Calculated properties

4H-Ge (space group P6_3/mmc); GFN1-xTB (tight binding); elastic stiffness constant C44 27.99 GPa; Poisson's ratio (Hill) 0.306; Vickers hardness (empirical model) 4.689 GPa; polycrystalline longitudinal sound velocity 4.737 km s⁻¹; aggregate shear-wave velocity V_S 2.504 km s⁻¹; Debye temperature from elastic constants 287.5 K [experiment: Ge (Fd-3m): Poisson's ratio = 0.27 (298 K), Knoop hardness = 7.65 GPa, longitudinal speed of sound = 5.41 km/s, transverse speed of sound = 3.18 km/s (298 K, quasi-isotropic); Ge (phase not stated): Debye temperature = 377 K (150 K, calorimetric)]
orthorhombic Ta2W3N5 (space group Amm2), at 10 GPa; DFT (PBEsol); DOS within ~0.2 eV of E_F 0.365 states/eV per atom
orthorhombic CoRu5 (space group Amm2); DFT (PBEsol); cell volume per atom 12.8 Å^3/atom
FeZn2Al6 (space group P-62m), +1% biaxial strain in the (0001) plane; DFT (r2SCAN); lattice strain perpendicular to the (0001) planes -0.666 %
rhombohedral ordered In0.75Ga0.25P (space group R-3m), at 6 GPa; BEEF-vdW (remark: doubtful: the k-mesh, or the interpolation on it, may be too coarse); DOS within ~0.2 eV of E_F 0.476 states/eV per atom
trigonal ScGe2SbTe5 (space group P3m1), at 3 GPa; evGW0@r2SCAN (remark: doubtful); calculated energy band gap 0.35 eV
D023 MnPd3 (space group I4/mmm); rMS-RPBEl; net magnetization 1.24 μB/atom
ZrCrSe4 (space group P2/m); LDA (VWN); DOS within ~0.2 eV of E_F 0.443 states/eV per atom; spin polarization P close to the Fermi level 63.10 %; largest atomic spin magnetic moment 2.426 Bohr magnetons